rev-vdW-DF2 run on PtHfS4 (P2/m, No. 10) finished: density = 6.840 g/cm³, mean distance to the nearest neighbour = 2.452 Å, lattice constant a = 5.740 Å, lattice constant b = 3.603 Å, lattice constant c = 5.895 Å, β of the conventional cell = 92.14 °
PBE run on TiTaN2 (I41/amd) finished: density = 10.45 g/cm³, mean distance to the nearest neighbour = 2.149 Å, lattice constant a = 4.339 Å, lattice constant c = 8.676 Å, shortest distance from Ti to another atom = 2.143 Å
PBEsol run on InLiO (P4/mmm) finished: density = 5.772 g/cm³, mean distance to the nearest neighbour = 2.149 Å, lattice constant a = 2.983 Å, lattice constant c = 4.454 Å, mean distance from the Li site to its 2 nearest neighbours = 2.109 Å
PBE run on AlGa2As3 (C222_1, No. 20) finished: density = 4.572 g/cm³, mean distance to the nearest neighbour = 2.484 Å, lattice constant a = 5.742 Å, lattice constant b = 17.23 Å, lattice constant c = 5.745 Å
r2SCAN run on SnC (P6_3mc, No. 186) finished: density = 6.743 g/cm³, mean distance to the nearest neighbour = 2.186 Å, lattice constant a = 3.570 Å, lattice constant c = 17.50 Å, mean distance from the Sn site to its 4 nearest neighbours = 2.187 Å
PBE run on Ti2MoZrO8 (C222, No. 21) finished: density = 4.453 g/cm³, mean distance to the nearest neighbour = 1.996 Å, lattice constant a = 5.547 Å, lattice constant b = 9.969 Å, lattice constant c = 5.542 Å, mean distance from the Mo site to its 6 nearest neighbours = 2.003 Å
PBE run on Ga3Pt5 (Cmmm, No. 65) finished: density = 16.07 g/cm³, mean distance to the nearest neighbour = 2.636 Å, lattice constant a = 7.572 Å, lattice constant b = 8.074 Å, lattice constant c = 4.004 Å, mean distance from the Pt site to its 12 nearest neighbours = 2.803 Å [observed: a = 7.44, b = 8.031, c = 3.948 Å (diffraction, on the paper's own axes)]
PBEsol run on Mg3PCl3 (Pm-3m) finished: density = 2.501 g/cm³, mean distance to the nearest neighbour = 2.594 Å, lattice constant a = 5.188 Å, mean distance from the Mg site to its 6 nearest neighbours = 2.594 Å